Computed values

With r2SCANh, we obtain for BaSrBiF (P4/nmm) a calculated smallest direct gap of 1.551 eV.
With BEEF-vdW, we obtain for HfZr2N3 (P-6m2) a calculated band gap of 0.0 eV.
When NiGe (Pnma) is measured, the volume is 13.40 Å³/atom (diffraction). With HSE06 hybrid DFT, we obtain for orthorhombic nickel monogermanide (Pnma) a volume of 13 Å³/atom.
Experimentally, unstrained WSe2 (P63/mmc) has a highest zone-centre phonon of 310 cm⁻¹ (resonant Raman scattering). Calculations on 2H-tungsten(IV) selenide (+2.25% biaxial strain in the (0001) plane, other dimensions held) with PET-OMat-S+D3(BJ) (machine-learned potential) (remark: without LO-TO splitting) yield a highest zone-center phonon frequency of 298 cm-1.